Calculated properties

* Ba2LaTaO6 [R-3]: r2SCAN meta-GGA calculated bandgap 4.2 eV
* CuGaRbAs2 [P-4m2]: PET-MAD-S 1.6 (machine-learned potential) (remark: without LO-TO splitting) highest phonon wavenumber at q = 0 (without LO–TO splitting) 240 cm-1
* Sc2YN3 [P-3m1], under uniaxial strain of +1% in the [0001] direction: PET-OMat-S+D3(BJ) (machine-learned potential) total energy per atom referenced to zero strain 1.302 meV atom⁻¹, stress along the uniaxial loading direction (positive for tension) 3.477 GPa
* AlKH4 [I-4m2]: GGA-PBE density 1.205 g/cm³, mean nearest-neighbour distance 1.835 Å, cell parameter a 6.896 Å, c-axis length 4.063 Å, avg. NN distance at the K site (8 neighbors) 2.902 Å; vs experimental value: AlKH4 (phase not stated): density 1.28 g/cm³ (experimental density, tetragonal)
* Ge2BiGaS5 [P3m1]: r2SCAN+rVV10 atomic volume 21 A^3/atom
* Ti2HfSiO8 [Pmmm], at a pressure of 7.5 GPa: GGA-PBEsol atomic volume 10 A^3/atom
* LaTe2I2, 2D sheet, lattice parameters set to HfTe2I2 values: GGA-PBEsol electron effective mass 1.40 mₑ
* SiO2 [P6_422], -0.8% equibiaxial strain in (0001): HSE06@PBE calculated bandgap 7.5 eV; vs experimental value: unstrained SiO2 (quartz, P3121): band gap 9.0 eV (approximate)
* CuAl [P4/mmm], under biaxial strain of +2.25% in the (001) plane, other dimensions fixed: vdW-DF-cx density of states within about 0.2 eV of the Fermi energy 0.328 states/eV per atom, average electron speed at the Fermi level 9.698 10⁵ m/s, average in-plane normal stress (+ tensile, − compressive) 5.219 GPa
* Ge3C [P-4m2]: GFN1-xTB (tight binding) lowest zone-center optical phonon frequency (negative if imaginary) 78.41 cm-1
* CoLiOSe [R3m], at a pressure of 6 GPa: PBE+U atomic volume 12 A^3/atom
* GeSi7 [P-43m], -2.4% biaxial strain in the (001) plane: PET-MAD-S 1.6 (machine-learned potential) atomic volume 20 A^3/atom
* Ni2Hf3Si3 [Cmcm], +1.5% equibiaxial strain in (001): r2SCAN meta-GGA atomic volume 15 A^3/atom; vs experimental value: unstrained Ni2Hf3Si3 (Cmcm): volume 15.35 Å³/atom (diffraction)
* Mo3WTaP5 [P3m1]: optB88-vdW density of states within about 0.2 eV of the Fermi energy 0.393 states/eV per atom
* AgCo4Fe2Si [R-3m]: PET-OMat-S (machine-learned potential) elastic stiffness coefficient c44 75.14 GPa
* CuAu-I-type MnPt: GGA-PBE magnetic moment per atom 0.0 μB per atom
* Cu2Mn5Si4O14 [P-1]: PBE+U E_f -2.4 eV per atom
* NbVO4 [P-4m2]: PET-OMat-S (machine-learned potential) atomic volume 10 A^3/atom
* ZnGaInO4 [R3m], under uniaxial strain of +3% in the [0001] direction: GGA-PBEsol average transverse strain -0.876 %
* Cu3MgO4 [P-43m]: GGA-PBE (remark: doubtful) DOS spin polarization near E_F -43.68 %
* Sn3SSe2 [Immm]: LAK (remark: doubtful: the gap is so narrow that the bands may be crossed or inverted) calculated bandgap 0.1 eV
* hexagonal BN, under uniaxial strain of -1% in the [11-20] direction: rev-vdW-DF2 atomic volume 9 A^3/atom; vs experimental value: unstrained BN (P63/mmc): volume 9.04 Å³/atom (diffraction)
* Li4SrSe2I2 [P4/mmm]: HSE06@PBE calculated bandgap 3.1 eV
* VWO4 [I-4m2], lattice parameters set to TiVO4 values: optB88-vdW density of states within about 0.2 eV of the Fermi energy 0.543 states/eV per atom, DOS spin polarization near E_F 67.63 %, largest local spin magnetic moment μ_spin 1.908 μB
* MnI2, sheet: HSE06 hybrid DFT electron affinity 3.2 eV
* Ru2PbBaO6 [P4/nbm]: GGA-PBE calculated bandgap 0.0 eV
* Be [P63/mmc]: GGA-PBEsol cell parameter a 2.257 Å, c-axis length 3.560 Å, density 1.905 g/cm³, mean nearest-neighbour distance 2.206 Å; vs experimental value: a = 2.286, c = 3.585 Å (A3 (hexagonal close-packed), 298 K), density 1.85 g/cm³ (α)
* ReMoSe4 [P-6m2]: PW91 density of states within about 0.2 eV of the Fermi energy 0.560 states/eV per atom
* Ga3InN3As [Cm]: GFN1-xTB (tight binding) (remark: without LO-TO splitting) highest phonon wavenumber at q = 0 (without LO–TO splitting) 452 cm-1
* Ga2Ir2Ce [I4/mmm]: DFT-LDA magnetic moment per atom 0.1 μB per atom
* TiSe2, 2D sheet, in-plane ε_xx = ε_yy = +1.5%: r2SCAN meta-GGA density of states within about 0.2 eV of the Fermi energy 0.128 states/eV per atom, total energy per atom referenced to zero strain 3.474 meV atom⁻¹, average in-plane stress σ_2D (+ tensile, − compressive) 1.227 N/m
* Sn2NiCu3Ag2 [Amm2], -1% equibiaxial strain in (001): GGA-PBEsol longest Ni bond length in the first coordination shell 3.009 Å, strain perpendicular to the (001) plane 1.354 %